Simulation summary

At the r²SCAN level, Sn3S2Se4 in Cm, monoclinic shows a calculated E_g^dir of 1.075 eV.
At the HSE06 level, AuCuGa2Se4 in I-4, tetragonal (lattice fixed to that of AuCuIn2Se4) shows a calculated E_g^dir of 0.530 eV.
According to LDA, CaZrSn2O7 in C2 (on the lattice of CaZrTi2O7) has a calculated E_g^dir of 2.999 eV.
At the HSE06 level, KSrRhF6 in P312, trigonal (+1.5% (11-20) biaxial strain, out-of-plane dimension fixed) shows a calculated E_g^dir of 4.497 eV.
According to DD-r2SCANH, HgSiF6 in R-3, rhombohedral has a calculated E_g^dir of 8.704 eV.
According to evGW@r2SCAN, Ba2GaTaO6 in Fm-3m, cubic has a calculated E_g^dir of 6.395 eV.
At the LDA (VWN) level, InGaPAs in P3m1, trigonal (lattice fixed to that of InAlPAs) (remark: doubtful: the gap is so narrow that the bands may be crossed or inverted) shows a calculated E_g^dir of 0.086 eV.
According to AM05, NaLi2F3 in Immm, orthorhombic has a calculated E_g^dir of 7.118 eV.
According to DD-RSH-CAM, CdHfN2 in I-42d, tetragonal (lattice fixed to that of ZnHfN2) has a calculated E_g^dir of 4.087 eV.
At the r2SCAN-L level, WSSe in P-6m2, hexagonal shows a calculated E_g^dir of 1.015 eV. In experiments on WSSe (alloy, P63/mmc), the optical gap is 1.77 eV (1 layer, micro-photoluminescence peak).
According to PBE0, m-HfO2 (uniaxial strain ε = -3.6% along [100]) has a calculated E_g^dir of 6.684 eV. In the lab, unstrained HfO2 (monoclinic, P21/c) shows a smallest direct gap of 5.61 eV (powder, 300 K, diffuse reflectance).
According to HSE06, Be2CdSSe2 in Cmc21, orthorhombic (lattice fixed to that of Be2ZnSSe2) has a calculated E_g^dir of 3.855 eV.
At the QSGW level, B1 AlN ((110) plane strained biaxially by -2%) shows a calculated E_g^dir of 8.900 eV. In experiments on AlN (F-43m), the smallest direct gap is 5.93 eV (film, spectroscopic ellipsometry).
According to RS-DDH, Mg4SbPN6 in Cm, monoclinic has a calculated E_g^dir of 4.478 eV.
According to r2SCAN50, GaP has a calculated E_g^dir of 5.371 eV. When it is measured, the smallest direct gap is 2.78 eV (E0 end point of the alloy series).
According to HSE06, Ag2H6N2IBr in Pm, monoclinic has a calculated E_g^dir of 3.359 eV.
According to LDA, Ca3BBiO3 in P63/mmc, hexagonal has a calculated E_g^dir of 2.177 eV.
At the HSE06 level, B4PAsSb2 in R3m, rhombohedral (uniaxial strain ε = -1% along [11-20]) shows a calculated E_g^dir of 2.022 eV, an energy relative to the unstrained structure of 1.294 meV/atom and a uniaxial normal stress (compression negative) of -2.766 GPa.
At the HSE06 level, InAl5P4As2 in P3m1, trigonal (lattice fixed to that of InAl5P4Sb2) shows a calculated E_g^dir of 1.633 eV.
According to HSE06+D3(BJ), HfTi2S5Se in P3m1 (on the lattice of HfZr2S5Se) has a calculated E_g^dir of 0.861 eV.
At the HSE06+D3 level, LuScTe2BrCl in Pmm2, orthorhombic ((001) plane strained biaxially by +3%) shows a calculated E_g^dir of 2.028 eV, an energy relative to the unstrained structure of 16.33 meV/atom and a ⟨σ_∥⟩ (tension positive) of 2.528 GPa.
According to r2SCAN50, SnGeSi2O8 in C2/m has a calculated E_g^dir of 8.468 eV.
At the r2SCAN+D3(BJ)-ATM level, Cs3Tl2InO6 in C2/m, monoclinic shows a calculated E_g^dir of 1.835 eV.
At the r²SCAN level, LuZrSbO6 in P312, trigonal shows a calculated E_g^dir of 3.816 eV.
According to HSEsol, wurtzite BeS in P63mc has a calculated E_g^dir of 6.162 eV.
According to HSE06, GeSi4C5 in Imm2, orthorhombic has a calculated E_g^dir of 2.203 eV.
According to PBEsol, InGaSTe in Pm, monoclinic has a calculated E_g^dir of 1.192 eV.
At the vdW-DF2 level, Cs2SrH4 in I4/mmm shows a calculated E_g^dir of 2.945 eV.
At the DD-PBE0+SOC level, yavapaiite-type BaHfP2O8 (uniaxial strain ε = +0.75% along [001]) shows a calculated E_g^dir of 8.749 eV.
At the PBEsol level, Rb2TiCl4Br2 in I4/m (on the lattice of Rb2ZrCl4Br2) shows a calculated E_g^dir of 1.907 eV.
At the r2SCAN+rVV10+SOC level, K2ThCl4IBr in Cm, monoclinic shows a calculated E_g^dir of 4.175 eV.
According to HISS+SOC, Pb6HgSTe6 in R3m, rhombohedral (remark: doubtful: this method may have relaxed the cell to another structure than the given one) has a calculated E_g^dir of 0.801 eV.